Computed values

DFT-PBE gives the (010) surface of Si₃Ge₂Sn in Imm2, #44 (4.0 Å film, hydrogen-capped) a calculated smallest direct gap of 1.506 eV. MACE-MPA-0 (machine-learned potential) predicts that NbW in Cmme has a volume of 17.1 Å³ per atom. PBE+SOC gives YInGaAlN4 in Cm (remark: doubtful: it includes the strain energy of another functional's geometry) a formation energy of -0.80 eV per atom. PET-MAD-S 1.6 (machine-learned potential) predicts that a sheet of Ta3Te4S2 (remark: doubtful: the cell and its end members may not have kept one structure) has an energy of mixing from TaS2 and TaTe2 as such sheets of -7.47 meV/atom. DFT-r2SCAN gives SnGeSi6O16 in C2/m (remark: doubtful: it includes the strain energy of another functional's geometry) an energy of mixing from GeSi3O8 and SnSi3O8 in the C2/m structure of 11.82 meV/atom. DFT-r2SCAN predicts that Cs₂MgCdBr₆ in P3̄m1, #164 has a highest zone-centre vibration of the computed cell of 261.5 cm⁻¹ and an energy of mixing from CsCdBr3 and CsMgBr3 in the P63/mmc structure of 2.825 meV/atom. DFT-r2SCAN gives the (010) surface of marcasite-type NiSb₂ (9.4 Å film) a mean distance to the nearest neighbour of 2.498 Å, a distance between the film's outermost nuclei of 8.044 Å and a shortest distance between two atoms of 2.454 Å. DFT (LDA) gives Bi2Sb4Se6Te3 in C2/m a shear modulus (Hill average) of 28.15 GPa, a Young's modulus (Hill average) of 70.22 GPa and a Poisson's ratio (Hill average) of 0.247. DFT-r2SCAN gives the (112̄0) surface of La₂WO₆ in R3̄, #148 (12.8 Å film) a calculated smallest direct gap of 3.292 eV. In the lab, CuAsS (Pnma) shows a volume of 19.35 Å³/atom (298 K, diffraction). DFT-r2SCAN predicts that lautite (CuAsS) in Pnma has a volume of 19.3 Å³ per atom. PW91 gives a neutral Cu vacancy in KCuO in I4/mmm, #139 (36-atom cell) a net spin moment of the cell of 0.966 μB and a largest spin moment on one atom of 0.178 μB. DFT-PBE predicts that Ga₃Al₂Sb₅ in Cm, #8 has a lattice constant a of 7.623 Å, a lattice constant b of 4.403 Å and a lattice constant c of 18.11 Å. rev-vdW-DF2 gives WTaSe₄ in P6̄m2, #187 a density of states within about 0.4 eV of the Fermi level of 0.373 states/eV per atom. HSE06@PBE gives Cd₂HgZn₃Te₆ in P3m1, #156 a calculated widest gap near the Fermi level of 1.165 eV and a calculated gap between filled and empty levels of 1.165 eV. DFT-PBE predicts that the (010) surface of MnP-type NiGe (7.0 Å film) has a surface energy of 1.40 J/m². DFT-PBEsol gives Hf₃Co₂RuB₃ in Amm2, #38 (remark: doubtful: the average over energy may be far from the value at the Fermi level itself, and can even change the other way) a density of states within about 0.4 eV of the Fermi level of 0.400 states/eV per atom. DFT-PBEsol gives PdTeS in Pca2₁, #29 a volume of 21.3 Å³ per atom. r2SCAN+D4 predicts that a sheet of BiInSe3 in R3m (1 layer) (remark: doubtful: it includes the strain energy of another functional's geometry) has a formation energy of -0.51 eV per atom. DFT-PBE predicts that the (101) surface of NiIn₂ in I4/mcm, #140 (6.3 Å film) (remark: doubtful) has a density of states within about 0.2 eV of the Fermi level of 0.638 states/eV per atom. Measurements on LiNbO3 (R3c) find an optical gap of 3.81 eV (powder, direct allowed Tauc fit, UV-Visible Tauc plot). DFT-PBEsol predicts that ferroelectric LiNbO₃ has a calculated band gap of 3.47 eV. DFT-PBEsol predicts that the (112̄0) surface of VSiC₂ in P3m1, #156 (4.7 Å film) has a surface energy of 2.45 J/m². DFT-PBE gives Bi on the Ta site (site 2 of 2) in Ta₂NbWC₄ in P3m1, #156 (1 in 8) (remark: doubtful: it includes the strain energy of another functional's geometry) a substitution energy of 7.69 eV. DFT-HSE06 predicts that a neutral As vacancy (site 1 of 2) in Al₄SbAs₃ in P4̄2m, #111 (under +1.5% of biaxial strain in the (001) plane, 64-atom cell) has a calculated widest gap near the Fermi level of 0.332 eV and a largest spin moment on one atom of 0.029 μB. DFT-r2SCAN predicts that Mg₂SiGeAs₄ in I4̄, #82 has a formation energy of -0.40 eV per atom. DFT-PBE predicts that the neutral F self-interstitial in K₂TiF₆ in P3̄, #147 (27-atom cell, from the pure elements) has a formation energy of 0.93 eV. rev-vdW-DF2 gives HfTiN2 in Pmmn a formation energy of -2.02 eV per atom. PBE+D3(BJ) gives a 2D sheet of InGaSe₂ in P6₃mc, #186 (1 layer) a formation energy of -0.43 eV per atom. DFT-r2SCAN gives GeTiO3 in P4mm a calculated band gap of 1.86 eV. DFT-PBE predicts that the (110) surface of zinc-blende MgSe (10.5 Å film) has an electron affinity of 3.48 eV. DFT (LDA) predicts that a neutral Sc vacancy (site 1 of 2) in Y2Sc3N5 in R-3m (30-atom cell) (remark: doubtful: the moment doesn't fit the electron count, so bands are partly filled on this k-mesh) has a net spin moment of the cell of 1.856 μB and a largest spin moment on one atom of 0.215 μB. DFT-PBE predicts that GaYO₃ in R3̄c, #167 has a formation energy of -2.65 eV per atom. HSE03 gives the (100) surface of YNbO₄ in P2₁, #4 (5.1 Å film) an electron affinity of 3.76 eV.